* BaLaPd2Ga2 [P-3m1]: PBEsol volume 24 Å3/atom
* AgNaRaSiS4 [C2, monoclinic]: r2SCAN volume 25 Å3/atom
* ZnHgTe2 [Pmn21, orthorhombic]: HSE06 volume 32 Å3/atom
* KAsF6 [R-3m, rhombohedral]: r2SCAN volume 14 Å3/atom [measured: volume = 14.11 Å³/atom (diffraction)]
* InAg6Sb [I4/mmm, tetragonal]: MS-PBEl volume 19 Å3/atom
* Pt2AgAuGa4 [Pm]: optPBE-vdW volume 18 Å3/atom
* Hg6CdSeS6 [Imm2, orthorhombic]: PET-OMat-S+D3(BJ) (machine-learned potential) volume 26 Å3/atom
* VMn2S4 [C2/m, monoclinic]: PBEsol volume 14 Å3/atom
* Zn5RhY6 [Cmmm, orthorhombic]: MACE-MPA-0 (machine-learned potential) volume 22 Å3/atom
* Mg3HgTe2Se2 [Cmm2]: PBE0 volume 30 Å3/atom
* Hf2C [P-3m1, trigonal]: PET-OMat-S (machine-learned potential) volume 17 Å3/atom
* Zr2Hf2S7Se [Cm, monoclinic]: r2SCAN+D3(BJ) volume 23 Å3/atom
* V2Ru2Ga [Cmcm]: r2SCAN+SOC volume 13 Å3/atom
* SnP [R-3m, rhombohedral]: rev-vdW-DF2 volume 27 Å3/atom
* zircon VScO4: PBEsol volume 12 Å3/atom [measured: volume = 11.72 Å³/atom (diffraction)]
* Ni2Fe3 [Pmna, orthorhombic]: EAM (force field) volume 12 Å3/atom